Computed values

r²SCAN+rVV10 run on LiSiBO4 [I-4], gap: HSE06, wavelength: 589, thickness: 500 finished: computed Kane energy of the transition across the least direct gap = 2.65 eV
r2SCAN meta-GGA run on niobium monoarsenide [I4₁md, tetragonal], (110) facet finished: surface energy = 1.98 J/m2
HSE06+D3 run on chalcopyrite AIS [I4̄2d, tetragonal] finished: computed band gap = 1.56 eV [lab value: band gap = 1.87 eV (300 K)]
r²SCAN+rVV10 run on Bi₂SnSe₄ [R3m, rhombohedral] finished: volume = 28.8 Å³/atom
r2SCAN meta-GGA run on Cd₃BeSe₄ [I4̄2m, tetragonal] (remark: without LO-TO splitting) finished: highest zone-center phonon = 442 cm-1
r2SCAN meta-GGA run on YRh₃ [P6₃/mmc, hexagonal] finished: bulk modulus = 181 GPa
perturbation theory (r²SCAN) run on Ca₆Sn₂NF [Fm3̄m, cubic] finished: electronic permittivity, as AMSET was given it = 14.4
r2SCAN meta-GGA run on zeta-Ta₄C₃ [R3̄m, rhombohedral], ISPIN = 1 finished: formation energy = -0.71 eV/atom
r²SCAN+U with independent particles and HSE06's gap, at long wavelengths run on Ba₈Mn₈O₂₁ [Pm, monoclinic], gap: HSE06, wavelength: 589, thickness: 500 finished: long-wave refractive index by independent particles = 2.21, long-wave birefringence by independent particles = 0.079
r2SCAN meta-GGA run on Tm₃Rh₄Cd [R3̄m, rhombohedral] finished: volume = 18.0 Å³/atom
r2SCAN meta-GGA run on Ti₄SnSi₃ [P2₁/m, monoclinic] finished: share of the positive part of the expansion at 300 K that modes with a negative Grüneisen parameter cancel, by r2SCAN = 0.00 %, mean linear thermal expansion at 300 K in the full quasi-harmonic approximation by r2SCAN = 9.6 10⁻⁶/K
r²SCAN+U run on cubic langbeinite Tl₂Mn₂(SO₄)₃ finished: formation energy = -1.73 eV/atom
G0W0 from r²SCAN, with spin-orbit coupling where it matters, at 300 K run on AgInGeSe₄ [I4̄, tetragonal] finished: density-of-states mass of the electrons by G0W0 = 0.16 mₑ
r2SCAN meta-GGA run on MgGaF5 [C2221], (010) surface finished: surface energy = 0.86 J/m2
phonons alone in r²SCAN, at 300 K run on PrCoGe₃ [I4mm, tetragonal] finished: mean free path of electrons at 300 K in r2SCAN = 7.9 nm
r2SCAN meta-GGA run on Nb₂Ni₃Ga [P6₃/mmc, hexagonal], (101̄1) facet finished: surface energy = 2.41 J/m2
r2SCAN meta-GGA run on GaTa₄Te₄Se₄ [F4̄3m, cubic] (remark: the magnetic order is undecided) finished: largest atomic moment = 0.14 μB, magnetisation = 0.03 T, size of the spin polarisation at Fermi level = 82 %
r2SCAN meta-GGA run on In₂SnSe [I4̄2d, tetragonal] finished: shear modulus = 17 GPa, Young's modulus = 45 GPa
Boltzmann equation in the hybrid HSE06 run on rock salt lead(II) selenide finished: mean width of the phonons, as a share of their frequency, at 300 K by the Boltzmann equation in HSE06 = 14.73 %
r2SCAN meta-GGA run on TaFeB₃ [Cmcm, orthorhombic] finished: volume = 8.8 Å³/atom
r2SCAN meta-GGA run on Fe₄Ni [Fmmm, orthorhombic] finished: largest atomic moment = 2.84 μB, magnetisation = 2.31 T, size of the spin polarisation at Fermi level = 66 %, lead of parallel spins over the best other order = 36 meV per magnetic atom [lab value: Fe0.8Ni0.2 (alloy): saturation moment per atom = 2.22 μB]
r2SCAN meta-GGA run on TiCrC2 [P63/mmc] finished: density = 5.65 g/cm³, energy above competing phases = 60 meV/atom, cohesive energy = 6.28 eV/atom, states at Fermi level = 0.08 per eV per atom
HSE06+D3 run on GeSiO₃ [R3̄, rhombohedral] finished: computed least direct gap = 4.77 eV, density = 4.13 g/cm³, energy above competing phases = 129 meV/atom
r2SCAN meta-GGA run on GaAlSb2 [I-42d] finished: magnetic moment = 0.00 μB/atom